Zn₄MnSe₄Te (I4̄, No. 82) by TM → magnetic moment 0.50 μB per atom
UNi₄Zn (F4̄3m, No. 216) by r2SCAN-L → reflectance R at λ = 589 nm 59.48 %, real part of the complex refractive index at 589 nm 3.514, optical constant k at λ = 589 nm 3.784, real part of the complex refractive index at 193 nm 1.271, optical constant k at λ = 193 nm 2.471
OsS₂Br₁₂ (C2/m, No. 12), at 1.5 GPa by rVV10 → magnetic moment 0.13 μB per atom
Ni₄In (Imma, No. 74) by r2SCAN+rVV10 → magnetic moment 0.30 μB per atom
Au₃CuSn₃ (R3̄, No. 148) by SG4 → calculated band-gap energy 0.00 eV
ZrAg₂Ga (Fm3̄m, No. 225) by SOGGA → bulk modulus B0 130 GPa
TiMnO₃-II, -1.6% biaxial strain in the (0001) plane by DFT-LDA → calculated Eg (direct) 1.055 eV
Sc₂S₂Te (P3̄m1, No. 164) by HSE06 hybrid DFT → calculated band-gap energy 1.64 eV
Cs4Rb4ZnHgBi4 (C2/m), at 1.5 GPa by WC (remark: doubtful) → reciprocal of the direction-averaged inverse hole effective mass 1.004 m₀
ScPt₆Ag (P4/mmm, No. 123), +1.6% biaxial strain in the (001) plane by r2SCAN meta-GGA → atomic volume 15.9 Å³ per atom
V₂GaSi (P6₃/mmc, No. 194) by HSE06 hybrid DFT → density of states within about 0.2 eV of the Fermi energy 0.562 states/eV per atom, G_VRH 62.45 GPa, Hill-averaged Young's modulus 163.2 GPa, elastic modulus C11 182.7 GPa, elastic modulus C12 112.5 GPa, elastic modulus C13 114.5 GPa
ZrGe2 (P6222) by MS1 → atomic volume 17.9 Å³ per atom [lab value: ZrGe2 (Cmcm): volume 17.78 Å³/atom (diffraction)]
Sn4GeSi3 (Cm) by DFT (PBEsol) → E_f 0.12 eV per atom
AsS2 (C2/m) by rev-vdW-DF2 → calculated Eg (direct) 1.125 eV
C10H14FeN4O12 (P-1), at 8 GPa by B1WC → maximum site-projected spin moment 3.698 Bohr magnetons
AlB2-type TaB2 (P6/mmm) by PET-OMat-S (machine-learned potential) → lowest q = 0 optical phonon frequency ν_opt (minus sign if imaginary) 394.5 cm-1
Zr4NbC4 (I4/m) by vdW-DF-C09 → density of states within about 0.2 eV of the Fermi energy 0.473 states/eV per atom
manganese(II) perrhenate (P3̄m1, No. 164), +0.5% biaxial strain in the (0001) plane by PBEsol+DMFT (remark: not the ground state) → largest lasting magnetic moment of any d shell in the paramagnetic regime 4.753 Bohr magnetons, largest unscreened (instantaneous) d-shell local moment 4.780 Bohr magnetons
SO2 (Aea2), at 0.5 GPa by GLLB-SC → calculated band-gap energy 4.58 eV
C₃H₅NTe₂ (P1̄, No. 2) by evGW@r2SCAN → calculated Eg (direct) 4.445 eV
BaYSe₂H (P4/mmm, No. 123) by CAM-B3LYP → calculated band-gap energy 5.24 eV
CaSn₂Te₃ (Immm, No. 71) by HSE06 hybrid DFT → electron band mass 0.13 m₀
Hf₂Ir₂Co₂InGa (P4̄m2, No. 115), P-4m2 order with 100% unlike pairs by HLE17 → magnetic moment 0.25 μB per atom
Mg₂PbCl₆ (P3̄1m, No. 162), +3% biaxial strain in the (0001) plane, other dimensions held by r2SCAN meta-GGA (remark: doubtful) → electron band mass 0.92 m₀
manganese telluride (I4̄m2, No. 119) by optB86b-vdW → magnetic moment 0.00 μB per atom
Ta2Nb2VC5 (R3m), -0.75% biaxial strain in the (0001) plane by r2SCAN meta-GGA → strain perpendicular to the (0001) plane 0.546 %
Rb2UBr6 (Fm-3m) by PET-OMat-S (machine-learned potential) → atomic volume 39.5 Å³ per atom
MgZrAg (P4/nmm, No. 129) by r2SCAN meta-GGA → elastic modulus C33 94.44 GPa, elastic modulus C44 64.73 GPa, VRH Poisson's ratio 0.265, longitudinal acoustic velocity (polycrystalline average) 4.610 km s⁻¹, transverse sound velocity vt of the polycrystalline aggregate 2.608 km s⁻¹, elastic-constant Debye temperature TD 316.1 K
C₂H₆Zn (P2₁/c, No. 14), at 4 GPa by r2SCAN+rVV10 → calculated band-gap energy 4.28 eV
ordered TiS₀.₅Te₁.₅ (Pm, No. 6) by HSE06 hybrid DFT → calculated band-gap energy 0.00 eV
Pt₂B (Pnnm, No. 58) by SCAN → density of states within about 0.2 eV of the Fermi energy 0.245 states/eV per atom
Cu₂CdSiSe₄ (Ama2, No. 40) by DFT (PBEsol) → density of states within about 0.4 eV of the Fermi energy 0.351 states/eV per atom, G_VRH 18.54 GPa, Hill-averaged Young's modulus 50.62 GPa, VRH Poisson's ratio 0.365, longitudinal acoustic velocity (polycrystalline average) 4.005 km s⁻¹, transverse sound velocity vt of the polycrystalline aggregate 1.846 km s⁻¹